- As₄SO₇ in P1̄, P = 4.5 GPa: sX-LDA calculated energy band gap 3.32 eV
- LaLuCu₂O₅ in Cm: mBEEF DOS within ~0.2 eV of EF 0.290 states/eV per atom
- USbTe in P4/nmm: DFT-PBEsol elastic tensor component C13 38.68 GPa, elastic tensor component C33 111.5 GPa, elastic tensor component C44 39.87 GPa, highest spin magnetic moment among all atomic sites 2.280 μ_B, Poisson's ratio from the Hill-averaged bulk and shear moduli 0.285 [experiment: ordered moment 1.93 μB (tetragonal P4/nmm, single crystal, for U, magnetization)]
- CdHgSeTe in P4/nmm: HLE17 DOS within ~0.2 eV of EF 0.434 states/eV per atom
- TiSSe in I212121, -1% uniaxial strain along [010]: PET-MAD-S 1.6+D3(BJ) (machine-learned potential) energy difference ΔE with respect to the unstrained lattice 0.150 meV per atom, σ (uniaxial, tension positive) -0.184 GPa
- Co2ZrSi2 in I4/mmm, -2% uniaxial strain along [100]: PET-OMat-S (machine-learned potential) volume 13.5 A^3/atom
- Fe₆Ga₂N in P4/mmm, +0.8% isotropic strain within the (001) plane: DFT-PBEsol volume 10.8 A^3/atom
- V₃Mo₁₃ in Amm2: DFT-HSE06 DOS within ~0.4 eV of EF 0.436 states/eV per atom
- Cr₂SnC in R3m: DFT (LDA) DOS within ~0.2 eV of EF 1.196 states/eV per atom, avg. Fermi velocity vF 1.843 10⁵ m/s, spin polarization near the Fermi level 13.93 %, highest spin magnetic moment among all atomic sites 1.085 μ_B
- gamma-TiCu in P4/nmm: DFT-PBEsol DOS within ~0.2 eV of EF 0.604 states/eV per atom, avg. Fermi velocity vF 3.913 10⁵ m/s
- L12 PdCu₃ in Pm3̄m, [110] axis strained uniaxially by -1.5%: r2SCAN+rVV10 calculated energy band gap 0.00 eV [experiment: unstrained PdCu3 (Fm-3m): band gap 0 eV (a metal, no gap)]
- Co₂Pt₃ in R3̄m, at the lattice parameters of Ir₂Pt₃: PBEsol+DMFT maximum dynamically screened moment of a d shell in the paramagnetic state 1.524 μ_B, largest instantaneous d-shell magnetic moment 1.903 μ_B, mass enhancement m*/m 3.127
- SrCd₂InGe in I4mm: PET-OMAD-S (machine-learned potential) elastic tensor component C44 26.52 GPa, Poisson's ratio from the Hill-averaged bulk and shear moduli 0.285, aggregate compressional wave velocity VP 3.437 km s⁻¹, transverse elastic wave velocity in the polycrystal 1.883 km s⁻¹, Debye characteristic temperature from elastic data 214.7 K
- Ti₂CrIr₂NiGa₂ in P4̄m2: DFT-r2SCAN (remark: doubtful) volume 13.8 A^3/atom
- CaFeCoC₂ in I4̄m2: HISS (remark: without LO-TO splitting) highest optical phonon frequency at Γ 667 cm⁻¹
- Zr₆PdSe₂ in P6̄2m, P = 15 GPa: DFT-r2SCAN volume 18.3 A^3/atom
- Ta₂WB₆ in R3̄m: WC calculated energy band gap 0.00 eV
- In₃Ga₃P₂As₄ in P3m1, +0.8% isotropic strain within the (112̄0) plane: DFT-r2SCAN lattice constant a 4.121 Å, cell length c 20.49 Å, density 5.075 g/cm^3, average nearest-neighbor distance 2.489 Å, minimum first-shell distance around Ga 2.381 Å, maximum distance from Ga to its first-shell neighbors 2.514 Å
- YI3, sheet, on the lattice of NpI3: DFT-r2SCAN effective mass of electrons 0.65 m_e
- NiAgIr6 in P4/mmm: DFT-PBEsol volume 14.0 A^3/atom
- MnAs2O6 in P-31m: DFT-HSE06 highest spin magnetic moment among all atomic sites 4.631 μ_B
- In2MoWN6 in R3: mBEEF calculated smallest valence-to-conduction band gap at the same k-point 2.066 eV
- CrNi₂Sn in Pm3̄m: DFT-PBEsol (remark: not the ground state) net spin moment 0.60 μB per atom
- TiSn₃S₄Te₄ in C2: DFT-r2SCAN lattice constant a 12.93 Å, lattice constant b 7.799 Å, cell length c 7.721 Å, density 5.155 g/cm^3, average nearest-neighbor distance 2.630 Å, cell angle beta (conventional cell) 120.4 degrees
- Rh₂GaAs in Pmc2₁: MACE-MPA-0 (machine-learned potential) formation enthalpy -0.54 eV/atom
- LaPb2BiO6 in R-3: PBE0@PBE calculated energy band gap 3.53 eV
- Hf3NbO8 in Cmmm, +2% uniaxial strain along [001]: MACE-MPA-0 (machine-learned potential) energy difference ΔE with respect to the unstrained lattice 2.620 meV per atom, σ (uniaxial, tension positive) 3.770 GPa
- RbCuSe in P6₃/mmc: DFT-HSE06 (remark: doubtful: it includes the strain energy of another functional's geometry) formation enthalpy -0.80 eV/atom
- Rh₂Pt₃ in R3̄m: PET-OMat-S (machine-learned potential) isotropic shear modulus μ (Hill approximation) 77.07 GPa, VRH-averaged elastic modulus E 208.8 GPa, elastic tensor component C11 376.4 GPa, elastic tensor component C12 187.0 GPa, elastic tensor component C13 165.0 GPa, elastic tensor component C33 369.4 GPa
- AuGa₄Sb in R3̄m: optB88-vdW DOS within ~0.2 eV of EF 0.406 states/eV per atom
- CaRhO in P42/mmc: SevenNet-l3i5 (machine-learned potential) volume 16.8 A^3/atom
- V₂InN in R3m: SG4 DOS within ~0.2 eV of EF 0.746 states/eV per atom, avg. Fermi velocity vF 2.939 10⁵ m/s